Computed values

crystal, space group, case, method, cell volume per atom [Å^3/atom], experiment
Br4InNaRb2, P2/m, -, PET-OMat-S (machine-learned potential), 37.9, -
Ca4Pt, P2/m, -, DFT (r2SCAN), 36.9, -
rutile GeO2, P42/mnm, +2% biaxial strain in the (110) plane, DFT (LDA), 9.7, unstrained GeO2 (P42/mnm): volume 9.20 Å³/atom (diffraction)
AgAuTeY2, P-6m2, -, DFT (PBEsol), 25.6, -
MgO2, Pa-3, -1% isotropic strain within the (001) plane, DFT (PBEsol), 9.3, -
AsBePSn, I212121, -, DFT (r2SCAN), 21.0, -
AlFeNiTi, F-43m, -, OFR2, 12.2, -
RhW2, Fd-3m, -, rev-vdW-DF2, 16.0, -
InSnZn4Zr6, I4/mmm, -, DFT (PBEsol), 18.9, -
ordered ZrSe1.75S0.25, Cm, -, BEEF-vdW, 27.9, -
GaNbPt, F-43m, +1% [001] uniaxial strain, MS-PBEl, 18.1, -
NbZrCN, R3m, -, MACE-MPA-0 (machine-learned potential), 11.8, -
ordered InP0.8Sb0.2, Cm, +3% [100] uniaxial strain, hybrid DFT (HSE06), 27.8, -
Cs2I5In2K, C2/m, -, PET-MAD-S 1.6 (machine-learned potential), 48.5, -
O4Sc2Sr, Ama2, -0.5% isotropic strain within the (010) plane, MACE-MPA-0 (machine-learned potential), 17.6, -
ordered Sc0.25Ga0.5Al0.25N, Amm2, +0.75% [100] uniaxial strain, DFT (PBEsol), 11.9, -